Computed values

When AlAs (zincblende, F-43m) is measured, the smallest direct gap is 3.03 eV (300 K, excitonic gap, high impurity content, photoluminescence). WZ aluminum arsenide was studied in HSE06@PBE, where its calculated smallest direct gap equals 2.388 eV.

an AlAsInP(11-20) slab in P3m1 (thickness t = 4.1 Å) was studied in PBE, where its calculated smallest direct gap equals 2.127 eV.

Within PBE0, an Al2Ga2O8Si(001) slab in C2/m (thickness t = 22.4 Å) is found to have a calculated smallest direct gap of 4.220 eV.

A two-dimensional (2D) nanosheet of MoSSe in P6_3mc (1 ML) was studied in HSE06@PBE, where its calculated smallest direct gap equals 2.311 eV.

In experiments on bulk Bi2SeTe2 (kawazulite, rhombohedral tetradymite-type, R-3m), the band gap is 0.3 eV (single crystal, 295 K, infrared reflectance with Kramers-Kronig analysis). Within LDA, a two-dimensional (2D) nanosheet of tetradymite-type Bi2SeTe2 in R-3m (number of layers: 2) is found to have a calculated smallest direct gap of 0.587 eV.

an As2Ga3P(100) slab in Imm2 (thickness t = 7.9 Å) was studied in revPBE+D3(BJ), where its calculated smallest direct gap equals 1.324 eV.

Mg4S3Te in P3m1 was studied in HSE06@PBE, where its calculated smallest direct gap equals 2.174 eV.

As measured, InP (P63mc) has a band gap of 1.42 eV (nanostructure, 300 K, photoluminescence). a WZ indium phosphide(10-10) slab (thickness t = 10.7 Å) was studied in HSE06@PBE, where its calculated smallest direct gap equals 1.806 eV.